Computed values

CN3Ti3V (R3m) by r2SCAN+D3(BJ) => calculated bandgap 0.0 eV
Hg3STe2 (Imm2), (100) surface, 11.2 Å film by HSE06 => calculated bandgap 1.1 eV
InNi5Sn2 (Cmmm) by HSE06 => calculated bandgap 0.0 eV
NiSi2TiV2 (R-3m) by r2SCAN => calculated bandgap 0.0 eV
K4Sb2Zn(10-10) surface (R-3m), film 6.9 angstroms in thickness by LDA => calculated bandgap 0.0 eV
MgO3Zn2(010) surface (Cc), film 4.8 angstroms in thickness by PBEsol => calculated bandgap 1.9 eV; vs observed: MgO3Zn2 (alloy, P63mc): band gap = 3.99 eV (film, optical transmission)
Pd3Pt4(010) surface (Immm), film 9.8 angstroms in thickness by r2SCAN => calculated bandgap 0.0 eV
CoPt(110) surface (I41/amd), film 9.2 angstroms in thickness by PBEsol => calculated bandgap 0.0 eV; vs observed: bulk CoPt (phase not stated): band gap = 0 eV (metallic, no gap)